DFT results

crystal  space group  case  method  result  experiment
TaCo5  C2/m  -  PET-OMat-S (machine-learned potential)  isotropic shear modulus μ (Hill approximation) 89.37 GPa; VRH Young's modulus 231.5 GPa; isotropic Poisson ratio (VRH) 0.295; speed of sound (longitudinal, polycrystalline) 5.247 km/s; transverse acoustic velocity vT in polycrystalline form 2.828 km/s; elastic-constant Debye temperature TD 413.1 K  -
germanium diselenide  P4_12_12  [100], [001] shear strain component = +4.5%  PET-OMat-S+D3(BJ) (machine-learned potential)  strain energy 4.243 meV/atom; tangential stress 1.168 GPa  -
C4H3BrN2  P2_1/c  under 1 GPa  HSE06+D3(BJ)  average volume per atom 11.4 Å³/atom  C4H3BrN2 (P21/c) at ambient pressure: volume = 12.61 Å³/atom (193 K, diffraction)
Ti3MoRu2  P4/mmm  -  PBEsol  lowest zone-center optical phonon frequency (negative if imaginary) 106.8 1/cm  -
Sr4Ag3Ga  Pmm2  -  v2-sregTM  D(E) averaged from about 0.2 eV below to about 0.2 eV above EF 0.676 states/eV per atom  -
C2N4O4Te3  C2/c  -  r²SCAN+D3(BJ)  calculated min. direct gap 0.758 eV  -
SrCaSnO4  Cmcm  -  DD-RSH-CAM  calculated electronic band gap 5.86 eV  -
Zr4IrRh3As4  P-43m  -  r2SCAN  bulk modulus B0 163 GPa  -